At the DFT-PBE level, B2CFe3V3 (P-62m) shows a magnetization M of 0.09 μB/atom.

At the DFT-r2SCAN level, BeLuPt2Si (P4/nmm) shows a magnetization M of 0.00 μB/atom.

According to DFT-PBE, RbTl2VS4 (I-42m) has a magnetization M of 0.00 μB/atom.

At the optB86b-vdW level, I2InTl (Amm2) shows a magnetization M of 0.00 μB/atom.

According to DFT-PBEsol, vanadium diantimonide (I4/mcm) has a magnetization M of 0.00 μB/atom.

At the DFT-r2SCAN level, HfPdSi (Pnma) shows a magnetization M of 0.00 μB/atom.

According to DFT-r2SCAN, BiLiMo2O8 (I-4m2) has a magnetization M of 0.00 μB/atom.

At the DFT-r2SCAN level, Ag4Cu4O7 (I-4m2) shows a magnetization M of 0.13 μB/atom.

At the DFT-r2SCAN level, π-Al9FeMg3Si5 shows a magnetization M of 0.00 μB/atom.

According to DFT-r2SCAN, LiRhSi4Y4 (C2/m) has a magnetization M of 0.16 μB/atom.

According to r²SCAN+rVV10, FeI2S2Ti (Imm2) has a magnetization M of 0.00 μB/atom.

At the DFT-r2SCAN level, CaFe2P4 (I4/mmm) shows a magnetization M of 0.29 μB/atom.

At the r²SCAN+U+rVV10 level, F6KMoV (Pmmm) shows a magnetization M of 0.00 μB/atom.

At the DFT-r2SCAN level, LiBe2(BO3)F2 (P21) shows a magnetization M of 0.00 μB/atom.

At the DFT-r2SCAN level, CHg4Sc3 (R-3m) shows a magnetization M of 0.00 μB/atom.

According to r²SCAN+rVV10, CoCl2·2H2O (C2/m) has a magnetization M of 0.00 μB/atom. When CoCl2·2H2O (C2/m) is measured, the saturation moment per atom is 0.3333 μB (in a saturating field, 4 K, magnetization).